Task: estimate the DFT-r2SCAN result for ordered Al0.75Ga0.25N [P-43m, No. 215].
Answer: transverse speed of sound in a polycrystal 5.556 km/s and elastic Debye temperature 834.3 K

Q: What does r2SCAN+rVV10 give for a (0001) thin film of MgTiO3 (with a thickness of about 9 Å)?
A: The electron affinity is 2.22 eV.

Task: estimate the EAM (force field) result for Ni3Al4 [C2/m, No. 12] (remark: without LO-TO splitting).
Answer: highest zone-center phonon 374 cm⁻¹

Task: estimate the DFT (LDA) result for the rock-salt SnSe (110) surface (8.4 Å thick).
Answer: electron affinity 4.17 eV
When SnSe (orthorhombic (GeS-type, Pnma)) is measured, the electron affinity is 4.03 eV ((100) face, photoemission plus optical absorption).

Q: What does revPBE give for a (11-20) thin film of SrLa (around 12 angstroms thick, outermost strontium swapped out for barium)?
A: The density of states within about 0.2 eV of the Fermi level is 1.942 states/eV per atom.

Task: estimate the rev-vdW-DF2 result for the (001) surface of CrB [Cmcm] (7.2 Å film).
Answer: density of states within about 0.2 eV of the Fermi level 0.854 states/eV per atom, spin polarisation near the Fermi level 14.37 % and largest spin moment on one atom 1.242 μB

Task: estimate the DFT (LDA) result for a sheet of WMoS2Se2 [Cm] (1 layer).
Answer: ionization energy 5.72 eV

Q: What does MACE-MPA-0 (machine-learned potential) give for rock-salt PbSe [Fm-3m]?
A: The highest zone-centre vibration of the computed cell is 79.80 cm⁻¹.